DFT results

At the DFT-PBEsol level, the (112̄0) surface plane of LiGaGe in P6₃mc (slab thickness = 4.2 Å) shows an ionization potential (IP) of 3.68 eV. At the DFT-PBEsol level, the (112̄0) surface plane of InGaBAs₃ in P3m1 (slab thickness = 5.8 Å) shows an ionization potential (IP) of 4.67 eV. According to HSE06@PBE, the (0 1 0) surface plane of ordered Ge₀.₅Si₀.₅O₂ in Cmmm (slab thickness = 12.3 Å) has an ionization potential (IP) of 9.13 eV. At the DFT-r2SCAN level, the (0 0 1) surface plane of tetragonal rutile tin dioxide (slab thickness = 8.0 Å) shows an ionization potential (IP) of 6.72 eV. In the lab, SnO2 (P42/mnm) shows an ionisation energy of 7.9 eV (valence band maximum relative to vacuum). At the rVV10 level, a (110) slab of AlAs (aluminum arsenide) (~8 Å thick, outermost As replaced by Sb) shows an ionization potential (IP) of 4.79 eV. At the HSE06@PBE level, the (010) surface of GaNbO4 in Cmmm (13.4 Å film) shows an ionization potential (IP) of 8.42 eV. At the HSE06@PBE level, the (10-10) surface of wurtzite ZnS in P63mc (6.6 Å film) shows an ionization potential (IP) of 6.78 eV. As measured, ZnS (phase not stated) has an ionisation energy of 7.5 eV. According to DFT-r2SCAN, the (100) surface of MgHg2Te3 in I-4m2 (4.6 Å film) has an ionization potential (IP) of 5.49 eV. At the vdW-DF-cx level, a 2D slab of CdI2-type hafnium disulfide (layer count 2) shows an ionization potential (IP) of 6.37 eV. According to HSE06@PBE, a (001) slab of KF (potassium fluoride) (~14 Å thick, outermost K replaced by Rb) has an ionization potential (IP) of 7.15 eV. At the PBE0@PBE level, the (1 0 0) surface plane of Li₂CN₂ (lithium cyanamide) in I4/mmm (slab thickness = 3.7 Å) shows an ionization potential (IP) of 6.17 eV. At the rev-vdW-DF2 level, a 2D slab of SnGeS₂Se₂ in Pm (layer count 2) (remark: doubtful) shows an ionization potential (IP) of 5.85 eV. At the RPBE level, the (1 1 0) surface plane of cubic gallium phosphide (slab thickness = 15.4 Å) shows an ionization potential (IP) of 5.20 eV. Experiment gives it an ionisation energy of 5.98 eV (single crystal, (110) face, 1x1 surface). At the PBE+D3 level, the (1 0 0) surface plane of AgO₄I in I4̄2m (slab thickness = 10.4 Å) shows an ionization potential (IP) of 6.58 eV. According to DFT-HSE06, the (1 1 1) surface plane of ceria (CeO₂) (slab thickness = 9.3 Å) has an ionization potential (IP) of 7.23 eV. Experimentally, CeO2 (Fm-3m) has an ionisation energy of 7.55 eV (film, (111) face, photoelectron spectroscopy). At the HSE06@PBE level, the (0 1 0) surface plane of ordered Cd₀.₇₅Zn₀.₂₅Se in Cm (slab thickness = 4.2 Å) shows an ionization potential (IP) of 6.52 eV. According to DFT-PBE, a (001) film of LuN (about 10 Å thick, with Sc for the outermost Lu) has an ionization potential (IP) of 3.94 eV. According to TPSS, a 2D slab of ordered HfSe₁.₅S₀.₅ has an ionization potential (IP) of 5.67 eV. At the DFT (LDA) level, the (112̄0) surface plane of Al₄P₂AsSb in R3m (slab thickness = 10.1 Å) shows an ionization potential (IP) of 5.17 eV. At the DFT-PBE level, the (100) surface of Ag3Cl2Br in Immm (4.0 Å film) shows an ionization potential (IP) of 5.94 eV. According to DFT-PBE, the (0 0 1) surface plane of ordered Hf₀.₅Ti₀.₅O₂ in P2₁/c (slab thickness = 7.8 Å) has an ionization potential (IP) of 6.36 eV. At the BLYP level, a 2D slab of ordered Hf₀.₅Zr₀.₅Se₂ shows an ionization potential (IP) of 5.38 eV. According to DFT-PBE, the (0 0 1) surface plane of YNbO₄ (yttrium niobate) in P2₁ (slab thickness = 10.6 Å) has an ionization potential (IP) of 3.50 eV. At the vdW-DF-C09 level, a 2D slab of ordered InSe₀.₅S₀.₅ in P3m1 (1L) (remark: doubtful) shows an ionization potential (IP) of 6.21 eV. At the DFT-PBEsol level, the (1 0 0) surface plane of CuBiOTe in P4/nmm (slab thickness = 8.0 Å) shows an ionization potential (IP) of 3.81 eV. At the DFT-HSE06 level, a 2D slab of Sb₂SeTe₂ in R3m (layer count 2) (remark: doubtful) shows an ionization potential (IP) of 4.70 eV. At the DFT (LDA) level, a 2D slab of ordered SnS₀.₇₅Se₀.₂₅ in Pm (1L) (remark: doubtful) shows an ionization potential (IP) of 4.61 eV. At the HSE06@PBE level, a 2D slab of Mo₃SeS₅ (remark: doubtful) shows an ionization potential (IP) of 6.09 eV. At the PBE+D3 level, a 2D slab of AuCuO₄F₂ in C2 (1L) shows an ionization potential (IP) of 6.59 eV. At the LDA+SOC level, a 2D slab of CdI2-type magnesium iodide (layer count 2) shows an ionization potential (IP) of 6.18 eV. According to DFT-PBE, the (1 0 0) surface plane of Ag₃PS₄ (silver thiophosphate) in Pmn2₁ (slab thickness = 7.5 Å) has an ionization potential (IP) of 5.73 eV. According to SCAN, the (100) surface of β-Li2SO4 in P21/c (8.1 Å film) has an ionization potential (IP) of 7.52 eV.